Calculated properties

rhombohedral HfTaC₂ (space group R-3m) was studied in PBEsol, where its phonon-limited electrical resistivity at 300 K in the lowest-resistivity direction equals 13.42 micro-ohm cm, its resistivity anisotropy ρ_max/ρ_min equals 1.12 and its resistivity of a square wire of width 8 nm at 300 K equals 27.7 micro-ohm cm. In the lab, NbN (Fm-3m) shows a plasma energy of 7.17 eV (film, 295 K, Drude-Lorentz fit to published optical spectra). hexagonal NbN (space group P-62m) was studied in PBEsol, where its phonon-limited electrical resistivity at 300 K in the lowest-resistivity direction equals 15.16 micro-ohm cm, its resistivity anisotropy ρ_max/ρ_min equals 1.09, its resistivity due to phonon scattering at 77 K, calculated with Ziman's formula equals 1.02 micro-ohm cm, its phonon-limited TCR at 300 K equals 0.462 % per K, its Drude transport lifetime τtr at T = 300 K equals 32.0 fs and its Drude plasma frequency ωp from PBEsol equals 3.13 eV. Within PBEsol, hexagonal Sr₂Cd₂I (space group P6₃/mmc) is found to have a phonon-limited electrical resistivity at 300 K in the lowest-resistivity direction of 23.53 micro-ohm cm, a resistivity anisotropy ρ_max/ρ_min of 54.02, a resistivity due to phonon scattering at 77 K, calculated with Ziman's formula of 7.76 micro-ohm cm, a phonon-limited TCR at 300 K of 0.341 % per K, a Drude transport lifetime τtr at T = 300 K of 13.0 fs and a Drude plasma frequency ωp from PBEsol of 3.28 eV. Within PBEsol, hexagonal LaCdIn (space group P6₃mc) is found to have a phonon-limited electrical resistivity at 300 K in the lowest-resistivity direction of 28.88 micro-ohm cm, a resistivity anisotropy ρ_max/ρ_min of 3.25, a resistivity due to phonon scattering at 77 K, calculated with Ziman's formula of 7.58 micro-ohm cm, a phonon-limited TCR at 300 K of 0.35 % per K, a Drude transport lifetime τtr at T = 300 K of 56.3 fs and a Drude plasma frequency ωp from PBEsol of 1.52 eV. Ba2Bi (space group I4/mmm) was studied in r²SCAN, where its phonon-limited electrical resistivity at 300 K in the lowest-resistivity direction equals 80.90 micro-ohm cm. ScNi2Al (space group Fm-3m) was studied in PBEsol, where its phonon-limited electrical resistivity at 300 K in the lowest-resistivity direction equals 12.97 micro-ohm cm, its resistivity anisotropy ρ_max/ρ_min equals 1.00 and its resistivity of a square wire of width 8 nm at 300 K equals 17.5 micro-ohm cm. Within PBEsol, tetragonal SrCd₂Ge₂ (space group I4/mmm) is found to have a phonon-limited electrical resistivity at 300 K in the lowest-resistivity direction of 35.74 micro-ohm cm, a resistivity anisotropy ρ_max/ρ_min of 1.59, a resistivity due to phonon scattering at 77 K, calculated with Ziman's formula of 10.00 micro-ohm cm, a phonon-limited TCR at 300 K of 0.34 % per K, a Drude transport lifetime τtr at T = 300 K of 5.2 fs and a Drude plasma frequency ωp from PBEsol of 4.47 eV. Sc2H2S (space group P63/mmc) was studied in r²SCAN, where its phonon-limited electrical resistivity at 300 K in the lowest-resistivity direction equals 25.64 micro-ohm cm, its resistivity anisotropy ρ_max/ρ_min equals 1.26, its electrical resistivity due to phonon scattering at 77 K, calculated with Ziman's formula and the r2SCAN functional equals 2.35 micro-ohm cm, its temperature coefficient of resistivity (TCR) due to electron-phonon scattering at 300 K, calculated with r2SCAN equals 0.415 % per K, its electron transport lifetime τtr at 300 K (Drude model, r2SCAN) equals 24.7 fs and its Drude plasma frequency calculated with r2SCAN equals 2.68 eV. tetragonal SrCuGe₃ (space group I4mm) was studied in PBEsol, where its phonon-limited electrical resistivity at 300 K in the lowest-resistivity direction equals 11.42 micro-ohm cm, its resistivity anisotropy ρ_max/ρ_min equals 6.91, its resistivity due to phonon scattering at 77 K, calculated with Ziman's formula equals 2.85 micro-ohm cm, its phonon-limited TCR at 300 K equals 0.35 % per K, its Drude transport lifetime τtr at T = 300 K equals 11.0 fs and its Drude plasma frequency ωp from PBEsol equals 5.27 eV. tetragonal YAgSb₂ (space group P4/nmm) was studied in PBEsol, where its phonon-limited electrical resistivity at 300 K in the lowest-resistivity direction equals 14.22 micro-ohm cm, its resistivity anisotropy ρ_max/ρ_min equals 3.60, its resistivity due to phonon scattering at 77 K, calculated with Ziman's formula equals 3.44 micro-ohm cm, its phonon-limited TCR at 300 K equals 0.35 % per K, its Drude transport lifetime τtr at T = 300 K equals 10.5 fs and its Drude plasma frequency ωp from PBEsol equals 4.98 eV. Within PBEsol, tetragonal MgNiGe (space group P4/nmm) is found to have a phonon-limited electrical resistivity at 300 K in the lowest-resistivity direction of 14.75 micro-ohm cm, a resistivity anisotropy ρ_max/ρ_min of 1.16, a resistivity due to phonon scattering at 77 K, calculated with Ziman's formula of 2.71 micro-ohm cm, a phonon-limited TCR at 300 K of 0.36 % per K, a Drude transport lifetime τtr at T = 300 K of 9.4 fs and a Drude plasma frequency ωp from PBEsol of 5.81 eV. Within PBEsol, TiW2C3 (space group R3m) is found to have a phonon-limited electrical resistivity at 300 K in the lowest-resistivity direction of 23.02 micro-ohm cm, a resistivity anisotropy ρ_max/ρ_min of 3.22 and a resistivity of a square wire of width 8 nm at 300 K of 62.5 micro-ohm cm. Within PBEsol, rock-salt ScBi (space group Fm-3m) is found to have a phonon-limited electrical resistivity at 300 K in the lowest-resistivity direction of 17.88 micro-ohm cm, a resistivity anisotropy ρ_max/ρ_min of 1.00, a resistivity due to phonon scattering at 77 K, calculated with Ziman's formula of 2.79 micro-ohm cm, a phonon-limited TCR at 300 K of 0.36 % per K, a Drude transport lifetime τtr at T = 300 K of 32.8 fs and a Drude plasma frequency ωp from PBEsol of 2.89 eV. Within PBEsol, antifluorite Be2B (space group Fm-3m) is found to have a phonon-limited electrical resistivity at 300 K in the lowest-resistivity direction of 4.77 micro-ohm cm, a resistivity anisotropy ρ_max/ρ_min of 1.00, a resistivity due to phonon scattering at 77 K, calculated with Ziman's formula of 0.07 micro-ohm cm, a phonon-limited TCR at 300 K of 0.61 % per K, a Drude transport lifetime τtr at T = 300 K of 12.8 fs and a Drude plasma frequency ωp from PBEsol of 8.96 eV. Li4PdPt3H4 (space group P4/mmm) was studied in r²SCAN, where its phonon-limited electrical resistivity at 300 K in the lowest-resistivity direction equals 2.42 micro-ohm cm. Within r²SCAN, LiPdH (space group P4/mmm) is found to have a phonon-limited electrical resistivity at 300 K in the lowest-resistivity direction of 2.75 micro-ohm cm, a resistivity anisotropy ρ_max/ρ_min of 1.71, an electrical resistivity due to phonon scattering at 77 K, calculated with Ziman's formula and the r2SCAN functional of 0.37 micro-ohm cm, a temperature coefficient of resistivity (TCR) due to electron-phonon scattering at 300 K, calculated with r2SCAN of 0.537 % per K, an electron transport lifetime τtr at 300 K (Drude model, r2SCAN) of 28.1 fs and a Drude plasma frequency calculated with r2SCAN of 6.76 eV.